Within SevenNet-0 (machine-learned potential), Ba2LaNbO6 (space group Pmm2) is found to have a formation enthalpy of -2.94 eV/atom.
MgMnPCl (space group R3m) was studied in GGA-PBE (remark: not the ground state; doubtful: it includes the strain energy of another functional's geometry), where its formation enthalpy equals -0.62 eV/atom.
Hf3ZrTi2N6 (space group C2/m, monoclinic) was studied in optB88-vdW, where its mean density of states in a window of roughly ±0.4 eV centred on EF equals 0.398 states/eV per atom.
Within PW91, sodium bismuth titanate (NaBiTi2O6) (space group P4mm, tetragonal) (remark: doubtful) is found to have a me* of 1.05 m₀.
YScIn2O6 (space group R3, rhombohedral) was studied in GGA-PBE, where its calculated band gap Eg equals 2.82 eV.
Pb6SeS2Te3 (space group P31m, trigonal) was studied in r²SCAN, where its formation enthalpy equals -0.43 eV/atom.
A sheet of WHfS4 (on the lattice of WMoS4) was studied in GGA-PBEsol, where its mean density of states in a window of roughly ±0.2 eV centred on EF equals 0.457 states/eV per atom.
ordered Ge0.25Si0.75O2 (space group C2/m, monoclinic) (at 4 GPa) was studied in PBE+D3(BJ), where its me* equals 0.46 m₀.
Within MACE-MPA-0 (machine-learned potential), Nb3Cr2N5 (space group C2/m, monoclinic) (remark: without LO-TO splitting) is found to have an ω_max(Γ) of 474 1/cm.
Within GGA-PBEsol, ZrTi6PtSi8 (space group Pm, monoclinic) (at 5 GPa) is found to have a mean density of states in a window of roughly ±0.4 eV centred on EF of 0.496 states/eV per atom.
When AgGaO2 (Pna21) is measured, the volume is 13.59 Å³/atom (293 K, diffraction). silver gallium oxide (AgGaO2) (space group R3m, rhombohedral) was studied in PET-OMAD-S (machine-learned potential), where its average volume per atom equals 13.2 Å^3/atom.
NiSi2 (space group Fm-3m) was studied in optB88-vdW, where its calculated band gap Eg equals 0.00 eV.
Mn2AuZn (space group P4/mmm, tetragonal) was studied in GGA-PBE, where its a-axis length equals 3.230 Å, its unit cell dimension c equals 5.812 Å, its crystallographic density Dx equals 10.19 g/cm³, its avg. NN distance rNN equals 2.689 Å, its smallest first-neighbour distance of manganese equals 2.671 Å and its first-shell Mn bond distance (max.) equals 3.230 Å.
Within GGA-PBE, ordered Hf0.25Ti0.75O2 (space group Immm, orthorhombic) (+2.4% biaxial strain in the (001) plane) is found to have an average volume per atom of 11.6 Å^3/atom.
PtTa4C4Sn (space group P3m1, trigonal) was studied in AM05, where its calculated band gap Eg equals 0.00 eV.
Within rigid-ion Morse (force field), ordered Mg0.5Zn0.5SnO3 (space group Cm, monoclinic) is found to have an average volume per atom of 12.0 Å^3/atom.
Experiment gives unstrained Fe0.5Co0.5 (Pm-3m) a saturation moment per atom of 2.42 μB (magnetization). Within GGA-PBE, B2 CoFe (space group Pm-3m) (-3% uniaxial strain along [110]) is found to have a net spin moment of 2.24 Bohr magnetons per atom.
Within PET-MAD-S 1.6+D3(BJ) (machine-learned potential), ZnTlGaO4 (space group R3m, rhombohedral) (+1.5% biaxial strain in the (10-10) plane) is found to have a ΔE vs. the undeformed cell of 3.561 meV per atom and an average in-plane stress (σxx + σyy)/2 (tensile > 0) of 3.117 GPa.
ordered Ta0.125Nb0.875N (space group P2/m, monoclinic) was studied in GGA-PBEsol, where its formation enthalpy equals -1.20 eV/atom.
A sheet of MoSeTe was studied in LDA (remark: doubtful), where its electron affinity χ equals 3.68 eV.
A sheet of vanadium diselenide (VSe2) was studied in r²SCAN, where its mean density of states in a window of roughly ±0.2 eV centred on EF equals 0.807 states/eV per atom.
AuAg9In2 (space group Cmmm, orthorhombic) (at 6 GPa) was studied in r²SCAN, where its a-axis length equals 5.736 Å, its b lattice parameter equals 17.37 Å, its unit cell dimension c equals 4.128 Å, its crystallographic density Dx equals 11.28 g/cm³, its avg. NN distance rNN equals 2.860 Å and its smallest first-neighbour distance of indium equals 2.868 Å.
As measured, BiFeO3 (perovskite) has a saturation moment per atom of 0.01 μB (in a saturating field, 5 K, weak ferromagnetism of canted antiferromagnet, epitaxial film, SQUID magnetometry). Within rSCAN, bismuth ferrite (BiFeO3) (space group R3c, rhombohedral) (+1.5% biaxial strain in the (0001) plane) (remark: not the ground state) is found to have a net spin moment of 0.98 Bohr magnetons per atom.
Measurements on HgSe (F-43m) find a volume of 27.98 Å³/atom (diffraction). cinnabar-type mercury selenide was studied in PET-OMat-S+D3(BJ) (machine-learned potential), where its average volume per atom equals 25.9 Å^3/atom.